Calculated properties

HSE06 predicts that LaAu in Pnma has a lattice constant a of 7.477 Å, a lattice constant b of 5.009 Å and a lattice constant c of 5.902 Å. In experiments on it, a = 7.605 Å (single crystal, 295 K, single-crystal X-ray diffraction, on the paper's own axes).